When pyrite-type MgTe2 [Pa-3] (+1.5% biaxial strain in the (111) plane) is calculated with revPBE, the theoretical direct band gap is 1.190 eV.
When HfZr$_3$O$_8$ [Pm, #6] is calculated with HSE06@PBE, the theoretical direct band gap is 6.322 eV.
When zinc-blende CdS [F-43m] (+3% biaxial strain in the (111) plane, other dimensions held) is calculated with TPSS, the theoretical direct band gap is 1.050 eV. In the lab, unstrained CdS (sphalerite, F-43m) shows a band gap of 2.42 eV (298 K).
We ran HSE06@PBE on Y3InGa3AlN8 [Pm] (+3% uniaxial strain along [001], other dimensions held) and found that its theoretical direct band gap is 2.492 eV.
We ran WC on delafossite CuTaN2 [R-3m] (+1.6% biaxial strain in the (10-10) plane) and found that its theoretical direct band gap is 0.753 eV.
When In$_2$AlAs$_3$ [Cc, #9] (+2% equibiaxial strain in (010), other strain components zero) is calculated with HSE06@PBE, the theoretical direct band gap is 0.706 eV.
We ran DFT (PBE) on Ge$_2$N$_2$O [Cmc2$_1$, #36] (+2% equibiaxial strain in (001)) and found that its theoretical direct band gap is 2.302 eV.
When TiBi$_2$S$_6$ [Fdd2, #43] is calculated with DFT (PBE), the theoretical direct band gap is 1.128 eV.
When β-Sn3N4 [P63/m] is calculated with HSE03, the theoretical direct band gap is 1.189 eV. As measured, Sn3N4 (γ, spinel, Fd-3m) has a band gap of 1.6 eV (direct, approximate).
We ran HSE06+D3(BJ)-ATM on ZrTiN$_2$O [Cc, #9] (-3% equibiaxial strain in (001)) and found that its theoretical direct band gap is 3.075 eV.
We ran GFN1-xTB (tight binding) on SnSi5C6 [P3m1] and found that its theoretical direct band gap is 2.532 eV.
When CrTeMoO$_9$ [Amm2, #38] is calculated with AM05, the theoretical direct band gap is 0.502 eV.
We ran DFT (PBEsol) on α-Sn$_2$P$_2$O$_7$ (-1.5% equibiaxial strain in (001), other strain components zero) and found that its theoretical direct band gap is 3.137 eV.
We ran DFT (PBEsol) on Sr2TiZrO6 [P4/mmm] and found that its theoretical direct band gap is 2.444 eV.
When InVC$_2$ [P6$_3$mc, #186] is calculated with HSE06 hybrid DFT, the theoretical direct band gap is 1.970 eV.
We ran DFT (PBE) on MgBi$_2$TiO$_6$ [R$\bar{3}$, #148] (+1.5% equibiaxial strain in (0001)) and found that its theoretical direct band gap is 2.553 eV.
We ran PBE0@PBE on NaAuC$_2$N$_2$ [R$\bar{3}$, #148] and found that its theoretical direct band gap is 3.276 eV.
We ran HSEsol on an ultrathin sheet of CdF$_2$ (+0.8% uniaxial strain along the shortest lattice vector) and found that its theoretical direct band gap is 5.816 eV.
When CaHBO3 [P21/c] (+1% biaxial strain in the (001) plane) is calculated with HSE06@PBE, the theoretical direct band gap is 6.630 eV.
We ran DFT (PBEsol) on BaSrZr$_2$O$_6$ [Fm$\bar{3}$m, #225] and found that its theoretical direct band gap is 3.192 eV.
When InGa$_2$AlAs$_4$ [R3m, #160] (lattice parameters set to InGa$_2$AlP$_4$ values) is calculated with PBE0+D3(BJ), the theoretical direct band gap is 1.920 eV.
When Ba$_2$PCl [R$\bar{3}$m, #166] (+4.5% uniaxial deformation along [1$\bar{1}$00]) is calculated with DFT-LDA, the theoretical direct band gap is 0.787 eV.
We ran GW (G0W0@PBE) on Al4TeSeS2 [P3m1] ((0001) biaxial strain, ε = +0.5%) and found that its theoretical direct band gap is 2.332 eV.
We ran HSE06@PBE on Au$_3$TaS$_2$Te$_2$ [Cmm2, #35] (-1.6% equibiaxial strain in (010)) and found that its theoretical direct band gap is 1.907 eV.
We ran HSE06 hybrid DFT on Li$_2$CdSiTe$_4$ [I$\bar{4}$, #82] (strained +2.25% in shear between [100] and [001]) and found that its theoretical direct band gap is 2.513 eV.
When BiSbSe2Te [R3m] is calculated with HSE06 hybrid DFT, the theoretical direct band gap is 0.689 eV. In experiments on BiSbSe2Te (tetradymite solid solution, R-3m), the band gap is 0.3 eV (77 K, scanning tunneling spectroscopy).
When pyrite-type CdSe$_2$ [Pa$\bar{3}$, #205] (-1% equibiaxial strain in (001)) is calculated with HSE06@PBE, the theoretical direct band gap is 1.638 eV.
We ran HSE06 hybrid DFT on a sheet of Sb2Te3 and found that its theoretical direct band gap is 1.228 eV.
We ran HSE03 on SrHfO3 [Imma] and found that its theoretical direct band gap is 5.477 eV. When SrHfO3 (Pnma) is measured, the band gap is 6.1 eV (film, spectroscopic ellipsometry).
We ran DFT (PBEsol) on B$_5$P$_3$As$_2$ [R3m, #160] (-1.5% uniaxial deformation along [0001]) and found that its theoretical direct band gap is 2.566 eV.
When MgGeO$_2$ [Cmc2$_1$, #36] is calculated with HSE06@PBE, the theoretical direct band gap is 3.415 eV.
We ran DFT (PBEsol) on Al$_5$P$_3$As$_2$ [Imm2, #44] and found that its theoretical direct band gap is 1.196 eV.